DFT results

## ordered Zn₀.₅Cd₀.₅Se₀.₂₅Te₀.₇₅ (R3m, #160)
PET-MAD-S 1.6 (machine-learned potential) results
elastic stiffness coefficient c44: 15.07 GPa
ν_VRH: 0.320
polycrystalline longitudinal sound velocity: 3.479 km/s
polycrystalline shear wave velocity: 1.791 km/s
θD from elastic constants: 191.8 K

## Li2BiNbO6 (R3)
PBE results
formation energy: -1.90 eV atom⁻¹

## Sn₃Sb₄ (P6₃/m, #176)
PBEsol results
volume per atom: 27.6 Å^3/atom

## Ti2RuAl3 (I-4m2), +1.2% biaxial strain in the (001) plane
r2SCAN results
DOS within ~0.4 eV of EF: 0.489 states/eV per atom

## WNbO₄ (P2₁/c, #14), at 6 GPa
PW91 results
DOS within ~0.4 eV of EF: 0.909 states/eV per atom

## ordered Hf₀.₂₅Ti₀.₇₅O₂ (C2/m, #12), +1.6% uniaxial strain along [001]
RPBE results
calculated smallest direct gap: 1.965 eV

## SbFeNi₂O₆ (R3, #146)
WC results
magnetic moment: 0.50 Bohr magnetons per atom

## Ti3V2Si3 (P63/mcm), +3% biaxial strain in the (10-10) plane
r2SCAN results
calculated E_gap: 0.00 eV

## low-temperature argyrodite SnAg₈Se₆, +1.5% biaxial strain in the (001) plane
r2SCAN results
volume per atom: 23.4 Å^3/atom
experiment: unstrained SnAg8Se6 (Pmn21): volume = 22.80 Å³/atom (diffraction)

## CoPtFe₂ (Pmmm, #47)
EAM (force field) results
volume per atom: 11.9 Å^3/atom

## brookite TiO₂ (Pbca, #61), +3% uniaxial strain along [010]
GFN1-xTB (tight binding) results
remark: doubtful
CBM effective mass: 2.90 m0
experiment: unstrained TiO2 (anatase, I41/amd): electron mass = 1 m_e (smallest effective mass, slightly oxygen-deficient)

## ordered Mo₀.₇₅W₀.₂₅S₂ (Imm2, #44), -2% biaxial strain in the (010) plane
GFN1-xTB (tight binding) results
remark: doubtful: it relaxed to a cell whose proportions differ from the given one's by over 8%
volume per atom: 17.0 Å^3/atom